First-principles data

With HSE06, we obtain for ScInAl2N4 in P-4m2 (at 7.5 GPa) a theoretical smallest direct gap of 3.471 eV. With HSE03+SOC, we obtain for K₅AuO₂Se in #123 a theoretical smallest direct gap of 2.408 eV, an orientationally averaged effective hole mass (harmonic average) of 2.184 m_0, a GH of 12.17 GPa, an E_Hill of 31.53 GPa, an elastic stiffness constant C11 of 46.75 GPa and an elastic stiffness constant C12 of 8.15 GPa. With r2SCAN, we obtain for the lithium platinum oxide Li₂PtO₂ in #71 (on the lattice of Li2NiO2) a theoretical smallest direct gap of 2.134 eV. Calculations on CdP2 in Pna21 (-1% uniaxial strain along [010]) with PBEsol yield a theoretical smallest direct gap of 1.703 eV. In the lab, unstrained CdP2 (P43212) shows a band gap of 2.02 eV (single crystal, 293 K). Calculations on Mg2AgInSe4 in I-42m (+1.5% biaxial strain in the (100) plane, other dimensions held) with EV93 yield a theoretical smallest direct gap of 1.700 eV. With HSE06, we obtain for Cd₂Zn₂S₃Se in #35 (+2.4% uniaxial strain along [010]) a theoretical smallest direct gap of 2.218 eV. Calculations on the rubidium tin chloride Rb₂SnCl₆ in #164 with evGW0@r²SCAN yield a theoretical smallest direct gap of 5.736 eV. Experiment gives Rb2SnCl6 (Fm-3m) an optical gap of 4.42 eV (powder, diffuse reflectance). Calculations on HgZn₃SeTe₃ in #160 (at 3 GPa) with r²SCAN+D3(BJ) yield a theoretical smallest direct gap of 0.324 eV. With r2SCAN, we obtain for Cs4TlI4Cl in I4 (+1.6% uniaxial strain along [100], other dimensions held) a theoretical smallest direct gap of 4.204 eV. Calculations on the lithium nitride Li₃N in #221 (+3% uniaxial strain along [001], other dimensions held) with HSE06 yield a theoretical smallest direct gap of 2.454 eV. With r²SCAN+D3(BJ), we obtain for CdZn4Se5 in R3m (-0.75% biaxial strain in the (0001) plane) a theoretical smallest direct gap of 1.436 eV. Measurements on Cd0.2Zn0.8Se (alloy, zincblende, F-43m) find a band gap of 2.37 eV (film, 300 K, spectroscopic ellipsometry). Calculations on VNO₂F₆ in #65 with optPBE-vdW yield a theoretical smallest direct gap of 2.990 eV.